Computed values

## pyrite-type plumbic oxide
SG4 results
volume per atom: 13.0 Å^3/atom
expt.: PbO2 (P42/mnm): volume = 13.88 Å³/atom (diffraction)

## Zn3In2O6 (R3m), +1.5% biaxial strain in the (0001) plane
HSE06 results
calculated minimum direct energy gap: 2.256 eV
energy relative to the unstrained structure: 5.261 meV/atom
average in-plane stress (σxx + σyy)/2 (tensile > 0): 4.268 GPa
expt.: unstrained Zn3In2O6 (lamellar, wurtzite-type ZnO slabs interspersed with InO3 lamella, R-3m): band gap = 2.6 eV

## orthorhombic Cu₂Au₃ (Immm)
r2SCAN results
volume per atom: 15.2 Å^3/atom

## tetragonal ordered SrCdSi₀.₅Ge₀.₅ (P4mm)
PBEsol results
remark: without LO-TO splitting
highest optical phonon frequency at Γ: 221 1/cm

## triclinic Cd₂CuAs₂O₈ (P-1)
TPSSh results
highest spin magnetic moment among all atomic sites: 0.684 Bohr magnetons

## trigonal Zn₂MgSeTe₂ (P3m1), +3.6% uniaxial deformation along [0001], cell otherwise fixed
SCAN0 results
calculated Eg: 2.17 eV

## tetragonal AuTa (P4/nmm)
r2SCAN results
theoretical density: 17.91 g/cm^3
mean NN distance: 2.826 Å
a: 3.415 Å
unit-cell parameter c: 6.009 Å
average nearest-neighbor distance at the 14-coordinate Ta site: 3.034 Å

## Ba2SrO3 (Cmcm), at 6 GPa
LDA results
⟨ε∞⟩: 4.571
n_avg (long-wavelength limit, mean over directions): 2.138

## monoclinic PbSnGe₃Si₃ (Pm), (001) biaxial strain, ε = +1%
r2SCAN results
lowest zone-center optical phonon frequency (negative if imaginary): 44.71 1/cm

## Ru3Al5 (P2/m)
r²SCAN+SOC results
volume per atom: 15.3 Å^3/atom

## monoclinic Ti₂NbZrSi₄ (Pm)
AM05 results
volume per atom: 15.3 Å^3/atom

## rhombohedral Cd₂CsBO₃BrCl (R3)
PBEsol results
average electron effective mass: 0.49 m₀